How well do first-principles methods describe pyrochlore Y2Mo2O7?

Volume: calculated: r²SCAN 12.31 Å³/atom; r2SCANh 12.25 Å³/atom; GGA-PBEsol 12.1 Å³/atom; MACE-MPA-0 (machine-learned potential) 12.77 Å³/atom; PET-OMat-S (machine-learned potential) 12.74 Å³/atom; SevenNet-l3i5 (machine-learned potential) 12.86 Å³/atom; HSE 12.23 Å³/atom | measured: 12.17 Å³/atom (diffraction)
Lattice constant a: calculated: GGA-PBEsol 10.21 Å; r²SCAN 10.28 Å | measured: 10.2 Å (pyrochlore, polycrystal, approximate); 10.23 Å (cubic pyrochlore, powder, diffraction refinement)